First-principles data

[PBE] NbOBr2 (#5): formation enthalpy = -1.59 eV/atom
[r2SCAN] CuPN2 (#115): formation enthalpy = -0.09 eV/atom
[PBE] Mn2FeF6 (#162): formation enthalpy = -2.14 eV/atom
[r2SCAN] ordered MnSb0.75As0.25 (#187): formation enthalpy = -0.26 eV/atom
[r2SCAN] Na2TiO3 (#9): formation enthalpy = -2.59 eV/atom [observed: Na2TiO3 (A): formation enthalpy -2.7226 eV/atom (298 K)]
[PBEsol] Dy2SiTe (#160): formation enthalpy = -1.08 eV/atom
[HSE06] NaNbS2 (#194): formation enthalpy = -1.39 eV/atom
[PBE] proustite (Ag3AsS3): formation enthalpy = -0.11 eV/atom [observed: formation enthalpy -111 kJ/mol, or -0.165 eV per atom (by high-temperature calorimetry)]